{"formula": "ordered ZrS1.75Te0.25", "sg": "R3m, no. 160", "xc": "HISS", "volume [Å3/atom]": 25}
{"formula": "ZnP2", "sg": "Pna21, no. 33", "experiment": "ZnP2 (P43212): volume 19.82 Å³/atom (diffraction)", "xc": "r2SCAN", "volume [Å3/atom]": 20}
{"formula": "Ta2NbRu", "sg": "P4/mmm, no. 123", "case": "-0.75% biaxial strain in the (100) plane", "xc": "PBEsol", "volume [Å3/atom]": 16}
{"formula": "Mg2ZnO3", "sg": "P3m1", "case": "at 3 GPa", "xc": "PET-OMat-S (machine-learned potential)", "volume [Å3/atom]": 12}
{"formula": "Sc2FeCuCo4C2", "sg": "I4/mmm", "xc": "HSE06", "remark": "doubtful: the cells may be in different spin or electronic states, so their differences needn't come from the stated change", "volume [Å3/atom]": 11}
{"formula": "Ga5N2As3", "sg": "R3m", "case": "at 3 GPa", "xc": "HSE03", "volume [Å3/atom]": 18}
{"formula": "ordered CdS0.6Se0.4", "sg": "I-4m2, no. 119", "case": "-2% uniaxial strain along [001]", "xc": "SevenNet-l3i5 (machine-learned potential)", "volume [Å3/atom]": 28}
{"formula": "CuAgHgSnSe4", "sg": "I-4, no. 82", "xc": "HSE12", "volume [Å3/atom]": 26}
{"formula": "ordered LiMgSb0.5P0.5", "sg": "P4mm, no. 99", "xc": "PBEsol+D3", "volume [Å3/atom]": 21}
{"formula": "SrBiAsO6", "sg": "P312, no. 149", "xc": "LDA", "volume [Å3/atom]": 14}
{"formula": "ordered PdGe0.4Si0.6", "sg": "P4/mmm, no. 123", "xc": "r2SCAN", "volume [Å3/atom]": 15}
{"formula": "Sc2AlGaW2O12", "sg": "P-3", "xc": "PET-OMAD-S (machine-learned potential)", "volume [Å3/atom]": 11}
{"formula": "LaCo2Ge2", "sg": "I4/mmm, no. 139", "xc": "PBEsol", "volume [Å3/atom]": 17}
{"formula": "CrMn2Ni", "sg": "Fm-3m, no. 225", "case": "+2.4% biaxial strain in the (001) plane", "xc": "PBEsol", "remark": "doubtful", "volume [Å3/atom]": 11}
{"formula": "Ga3NAs2", "sg": "I-4m2", "case": "+1% biaxial strain in the (001) plane", "xc": "r2SCAN", "volume [Å3/atom]": 19}
{"formula": "TiPdPt", "sg": "P63/mmc, no. 194", "xc": "PET-OMAD-S (machine-learned potential)", "volume [Å3/atom]": 15}
{"formula": "YPtAuAg", "sg": "I-4m2, no. 119", "case": "-0.5% uniaxial strain along [001]", "xc": "LDA", "volume [Å3/atom]": 18}
{"formula": "SrNi2As2", "sg": "P-3m1, no. 164", "xc": "PBEsol", "volume [Å3/atom]": 19}
{"formula": "Ca2NiIn", "sg": "P4/mmm, no. 123", "xc": "SG4", "volume [Å3/atom]": 23}
{"formula": "GaB3AsBi3", "sg": "Cm, no. 8", "xc": "r2SCAN", "volume [Å3/atom]": 21}
{"formula": "SrCu4P2", "sg": "R-3m, no. 166", "xc": "HSE06", "volume [Å3/atom]": 16}
{"formula": "SbGaO2S", "sg": "P4mm, no. 99", "xc": "HSE06", "volume [Å3/atom]": 15}
{"formula": "Fr2AsOCl5", "sg": "I4mm, no. 107", "xc": "r2SCAN", "volume [Å3/atom]": 31}
{"formula": "Mg2HgZn2Se5", "sg": "I-4m2", "case": "at 1.5 GPa", "xc": "r2SCAN+D4+SOC", "volume [Å3/atom]": 24}